Computed values

compound; space group; case; measured; functional; remark; result
K2NaPO4; I-4; -; -; r2SCAN; -; formation energy -2.31 eV/atom
CsPbBiBr₆; P312, #149; -; -; LDA; doubtful: it relaxed to a cell whose proportions differ from the given one's by over 8%; "elastic constant C33 14.51 GPa; elastic constant C44 4.68 GPa; Poisson's ratio (Hill average) 0.407; longitudinal speed of sound in a polycrystal 1.948 km/s; transverse speed of sound in a polycrystal 0.772 km/s; elastic Debye temperature 76.88 K"
Ga₅P₂As₂Sb; R3m, #160; -0.5% biaxial strain in the (10-10) plane; -; PBEsol; -; volume 22.6 Å³/atom
VWSi₂C₄; P3m1, #156; -; -; r2SCAN; -; formation energy -0.01 eV/atom
TaCuGe; P4/nmm, #129; -; -; BLYP; -; density of states within about 0.2 eV of the Fermi level 0.210 states/eV per atom
Nb₃W₂; R3̄m, #166; -; -; PET-OMAD-S (machine-learned potential); -; volume 16.8 Å³/atom
RbIBr2; R-3m; -; -; r2SCAN; -; hole mass (harmonic mean over directions) 1.348 m_e
delafossite ScCuO2; R-3m; -; volume = 12.75 Å³/atom (diffraction); MACE-MPA-0 (machine-learned potential); -; volume 13.1 Å³/atom
CdMgPt2Al; I-4m2; -; -; LDA; -; formation energy -0.54 eV/atom
Pb₄S₃Se₃Te₂; P3m1, #156; -; -; rVV10; -; volume 28.7 Å³/atom
Zn2Si2PAs3; C2; -; -; MACE-MPA-0+D3(BJ) (machine-learned potential); -; formation energy -0.20 eV/atom
CaZn₄Si₃; P4/mmm, #123; -; -; r2SCAN+SOC; -; density of states within about 0.2 eV of the Fermi level 0.183 states/eV per atom
In₄AlPAs₄; I4̄m2, #119; -; -; PET-OMAD-S (machine-learned potential); -; volume 26.5 Å³/atom
Y₂AgAuTe; Amm2, #38; -; -; r2SCAN; -; computed band gap 0.00 eV
NaLiCdO₂; P3m1, #156; -; -; AM05; -; volume 12.7 Å³/atom
Sc₆As₂PSe₃; C2/m, #12; -; -; LDA; -; "density of states within about 0.4 eV of the Fermi level 0.387 states/eV per atom; energy of mixing from Sc2AsSe and Sc2PSe in the P4/mmm structure -1.175 meV/atom"
PbCO₂Cl; C2/m, #12; +2% biaxial strain in the (010) plane, other dimensions held; -; PBEsol; -; "energy relative to the unstrained cell 3.098 meV/atom; mean in-plane stress, positive in tension 1.314 GPa"
Hf₃VSi₄; Pmmm, #47; -; -; HSE06; -; formation energy -0.39 eV/atom
Sn; Pm3̄n, #223; -; Sn (white tin (β, body-centred tetragonal), I41/amd): density = 7.3 g/cm³; r2SCAN; -; "density 7.079 g/cm³; mean distance to the nearest neighbour 3.121 Å; lattice constant a 6.062 Å; mean distance from the Sn site to its first shell of neighbours 3.493 Å"
Pb₅ZnS₅Te; Cm, #8; -; -; PET-OMat-S (machine-learned potential); -; volume 28.7 Å³/atom
PbGe₂SeTe₂; P3m1, #156; -; -; r2SCAN+rVV10; -; electron effective mass 0.22 m_e
defect chalcopyrite CdAl₂Se₄; -; -; volume = 25.20 Å³/atom (diffraction); r2SCAN; -; volume 26.1 Å³/atom
Lu₂GeMoO₈; I4̄, #82; -; -; PBEsol; -; "elastic constant C33 243.0 GPa; elastic constant C44 20.92 GPa; Poisson's ratio (Hill average) 0.414; longitudinal speed of sound in a polycrystal 5.045 km/s; transverse speed of sound in a polycrystal 1.928 km/s; elastic Debye temperature 289.9 K"
TiCuSiP; P4/nmm, #129; -; -; r2SCAN; -; "density 5.193 g/cm³; mean distance to the nearest neighbour 2.461 Å; lattice constant a 3.469 Å; lattice constant c 9.059 Å; mean distance from the Ti site to its 12 nearest neighbours 2.770 Å"